{"formula": "Li", "sg": "Im-3m", "case": "-0.8% biaxial strain in the (001) plane", "xc": "PET-OMAD-S (machine-learned potential)", "volume [Å³ per atom]": 20.2, "experiment": "unstrained Li (Im-3m): volume 21.61 Å³/atom (293 K, diffraction)"}
{"formula": "TaMoC2", "sg": "R3m", "xc": "PBEsol", "volume [Å³ per atom]": 13.1}
{"formula": "CdSe", "sg": "Fm-3m", "xc": "r2SCAN", "remark": "doubtful", "density of states within about 0.2 eV of the Fermi level [states/eV per atom]": 0.062}
{"formula": "SiSn", "sg": "P-6m2", "case": "(0001) in-plane biaxial strain of -0.8%", "xc": "PBEsol", "elastic Debye temperature [K]": 317.6}